4H-germanium (space group P6<sub>3</sub>/mmc, hexagonal), biaxially strained by +3% in the (0001) plane, cell otherwise fixed; PET-OMat-S (machine-learned potential); energy difference ΔE with respect to the unstrained lattice 17.85 meV/atom; average of the two in-plane principal stresses (tension taken as positive) 3.741 GPa
thortveitite-type magnesium pyroarsenate (space group C2/m, monoclinic), ε_[100] = +1%, uniaxial; DFT-PBE; mean atomic volume 12 Å³/atom [expt.: unstrained Mg2As2O7 (C2/m): volume = 11.77 Å³/atom (diffraction)]
ScSbO4 (space group I-4); SevenNet-l3i5 (machine-learned potential) (remark: without LO-TO splitting); highest Γ-point phonon frequency 855 cm-1
cobalt dibromide, free-standing 2D crystal, uniaxial Δa/a<sub>0</sub> = +0.8%, with a the shortest lattice vector; optB88-vdW; total magnetic moment per atom 1.0 μ_B/atom
hexagonal C<sub>2</sub>HfSi (space group P6<sub>3</sub>mc, hexagonal), at 5 GPa; HSE06@PBE; calculated band gap 1.8 eV
MnP-type NiSi (space group Pnma), +1.6% biaxial strain in the (001) plane; CHGNet 0.3.0 (machine-learned potential); energy difference ΔE with respect to the unstrained lattice 1.810 meV/atom; average of the two in-plane principal stresses (tension taken as positive) 1.657 GPa
tetragonal Ba<sub>2</sub>PbSn<sub>3</sub>O<sub>9</sub> (barium lead tin oxide) (space group P4/mmm, tetragonal), uniaxially strained by +3% along [100], zero transverse strain; DFT-PBEsol (remark: doubtful); m<sub>h</sub>* (harmonic average over directions) 1.091 mₑ
orthorhombic Pb<sub>5</sub>SSe<sub>2</sub>Te<sub>2</sub> (space group Imm2, orthorhombic); PET-MAD-S 1.6 (machine-learned potential); formation energy per atom -0.6 eV/atom
trigonal lithium gallium sulfide (space group P-3m1, trigonal), biaxially strained by +3% in the (0001) plane, cell otherwise fixed; DFT-PBE; energy difference ΔE with respect to the unstrained lattice 15.49 meV/atom; average of the two in-plane principal stresses (tension taken as positive) 4.849 GPa
tetragonal Ba<sub>2</sub>TiRuO<sub>6</sub> (barium titanium ruthenium oxide) (space group P4/mmm, tetragonal); DFT-PBEsol; mean atomic volume 12 Å³/atom
CuRh2N2Cl2 (space group R3m), +1.5% biaxial strain in the (11-20) plane; PET-OMAD-S (machine-learned potential); mean atomic volume 14 Å³/atom
Te (space group Pm-3m), at 1 GPa; DFT-PBEsol; mean atomic volume 31 Å³/atom [expt.: Te (P3121) at ambient pressure: volume = 33.99 Å³/atom (diffraction)]
fcc nickel; DFT (LDA); mean atomic volume 10 Å³/atom [expt.: volume = 10.94 Å³/atom (293 K, diffraction)]
trigonal AsCdClPb (space group P3m1, trigonal); rev-vdW-DF2; cell length a 3.569 angstrom; cell length c 19.91 angstrom; mass per unit volume 6.500 g/cc; nearest-neighbor distance averaged over all atoms 2.873 angstrom; minimum first-shell distance around Pb 2.867 angstrom; longest center-to-vertex distance in the Pb coordination polyhedron 3.569 angstrom
monoclinic SnHgZnTe<sub>3</sub> (tin mercury zinc telluride) (space group Cm, monoclinic); DFT (r2SCAN); mass per unit volume 6.091 g/cc; nearest-neighbor distance averaged over all atoms 2.738 angstrom; cell length a 14.08 angstrom; cell parameter along the b axis 4.446 angstrom; cell length c 7.065 angstrom; lattice parameter β (conventional cell) 108.9 degrees
tetragonal GdCo<sub>4</sub>B<sub>4</sub> (gadolinium cobalt boride) (space group P4<sub>2</sub>/nmc, tetragonal); DFT-PBE; mean atomic volume 10 Å³/atom
tetragonal nickel(II) selenide (space group P4<sub>2</sub>/mmc, tetragonal), ε_[001] = -3%, uniaxial; DFT-PBEsol; mean Fermi velocity ⟨v<sub>F</sub>⟩ 3.349 10⁵ m/s; energy difference ΔE with respect to the unstrained lattice 3.965 meV/atom; stress along the uniaxial loading direction (positive for tension) -2.508 GPa
rhombohedral In<sub>3</sub>ScO<sub>6</sub> (indium scandium oxide) (space group R32, rhombohedral); SevenNet-0 (machine-learned potential); Hill-averaged shear modulus G<sub>H</sub> 56.63 GPa; modulus of elasticity (Hill average) 151.5 GPa; highest zone-center phonon frequency of the computed cell 567.6 cm-1; relative energy E<sub>rel</sub> (reference: R3 ordering) -2.091 meV/atom; Voigt-Reuss-Hill Poisson ratio ν<sub>VRH</sub> 0.338; speed of sound (longitudinal, polycrystalline) 6.104 km/s
monoclinic HfZrMo<sub>2</sub>C<sub>4</sub> (hafnium zirconium molybdenum carbide) (space group C2/m, monoclinic), ε<sub>biax</sub> = -2.4% in the (001) plane; DFT-PBEsol; longest center-to-vertex distance in the Mo coordination polyhedron 2.288 angstrom; perpendicular strain ε<sub>⊥</sub> along the (001) normal 1.826 %
rhombohedral Ti<sub>8</sub>C<sub>5</sub> (titanium carbide) (space group R-3m, rhombohedral), ε<sub>biax</sub> = +3% in the (0001) plane; DFT-PBE; calculated band gap 0.0 eV
monoclinic GeO<sub>2</sub>Zn (space group C2/m, monoclinic), at 3 GPa; rev-vdW-DF2; longest center-to-vertex distance in the Zn coordination polyhedron 2.229 angstrom; ΔV/V -3.583 %
tetragonal intermetallic Zr<sub>2</sub>Ni (space group I4/mcm, tetragonal), at 2 GPa; DFT-PBEsol; ΔV/V -1.495 %
rhombohedral TaNbSi<sub>2</sub> (tantalum niobium silicide) (space group R-3m, rhombohedral); DFT-PBE (remark: doubtful: it includes the strain energy of another functional's geometry); formation energy per atom -0.1 eV/atom
rhombohedral SrMgSe<sub>2</sub> (strontium magnesium selenide) (space group R-3m, rhombohedral); DFT-PBE (remark: without LO-TO splitting); highest Γ-point phonon frequency 245 cm-1